| Formula | Symmetry | System | Theory | Remark | Highest zone-center phonon [cm⁻¹] | measured |
|---|---|---|---|---|---|---|
| Ga<sub>2</sub>HgS<sub>2</sub>Se<sub>2</sub> | C2, No. 5 | shear strain of +4.5% between the [100] and [010] directions | DFT-r2SCAN | without LO-TO splitting | 348 | - |
| Ba2CuO3 | Immm | +1% uniaxial strain along [001] | PET-MAD-S 1.6 (machine-learned potential) | without LO-TO splitting | 439 | - |
| NiMo<sub>2</sub> | I4/mcm, No. 140 | using the Ta<sub>2</sub>Ni cell parameters | DFT-PBEsol | without LO-TO splitting | 305 | - |
| In<sub>2</sub>MgSe<sub>4</sub> | I-42m, No. 121 | +1.6% (110) biaxial strain | DFT-HSE06 | without LO-TO splitting | 271 | - |
| Sr<sub>2</sub>SiSe<sub>5</sub> | Cm, No. 8 | using the Ba<sub>2</sub>SiSe<sub>5</sub> cell parameters | DFT-PBEsol | without LO-TO splitting | 443 | - |
| Ta4AgPd5 | Cmmm | - | PET-OMat-S (machine-learned potential) | without LO-TO splitting | 192 | - |
| In4AlGaN6 | Pm | -1% uniaxial strain along [100] | GFN1-xTB (tight binding) | without LO-TO splitting | 485 | - |
| TiSiO<sub>4</sub> | C222<sub>1</sub>, No. 20 | - | DFT-r2SCAN | without LO-TO splitting | 1161 | - |
| ordered Al<sub>0.5</sub>In<sub>0.5</sub>Sc | Cmcm, No. 63 | - | DFT-PBEsol | without LO-TO splitting | 298 | - |
| B1 CdO | - | +2.4% (001) biaxial strain | HISS | without LO-TO splitting | 332 | unstrained CdO (rocksalt, Fm-3m): highest zone-centre phonon = 262 cm⁻¹ (infrared measurements) |
| Pd<sub>8</sub>CuCo | Cmmm, No. 65 | at p = 9 GPa | EAM (force field) | without LO-TO splitting | 256 | - |
| GaB<sub>4</sub>N<sub>4</sub>P | R3m, No. 160 | - | DFT-r2SCAN | without LO-TO splitting | 1152 | - |
| LaPtGe<sub>2</sub>Al | I4mm, No. 107 | using the LaPtGe<sub>2</sub>Si cell parameters | DFT-PBEsol | without LO-TO splitting | 375 | - |
| L21 Ag<sub>2</sub>LaIn | - | - | DFT-PBEsol | without LO-TO splitting | 135 | - |
| B-Ta<sub>2</sub>O<sub>5</sub> | C2/c, No. 15 | at p = 9 GPa | DFT-r2SCAN | without LO-TO splitting | 979 | - |
| SnCu<sub>2</sub>MgSeTe<sub>3</sub> | Cm, No. 8 | - | DFT-r2SCAN | without LO-TO splitting | 279 | - |